formula, symmetry, functional, result, experiment
triclinic As23Te2S24Br23(001) slab, "P1, no. 1", r²SCAN+rVV10, surface formation energy 0.25 J/m², -
tetragonal BaRhPdInPb(201) slab, "P4/nmm, no. 129", r²SCAN, WF 3.23 eV, -
Hg3CdZn4Se8, P-4, r²SCAN+rVV10, volume per atom 25.4 Å³/atom, -
orthorhombic Mg2SiO4, "Pmma, no. 51", r²SCAN, net magnetic moment μ 0.00 μB per atom, -
zinc-blende AlP, "F-43m, no. 216", HSE06, calculated VBM–CBM gap 2.28 eV, "band gap 2.5 eV (4 K, excitonic edge of the indirect gap)"
hexagonal Zr2InN(10-10) slab, "P6_3/mmc, no. 194", r²SCAN, "Ead (intact H2, r2SCAN) -0.23 eV", -
trigonal La3AsP2, "P-3m1, no. 164", r²SCAN+rVV10, net magnetic moment μ 0.00 μB per atom, -
orthorhombic Ca2ScGaO5(141) slab, "Pnma, no. 62", r²SCAN, surface formation energy 1.40 J/m², -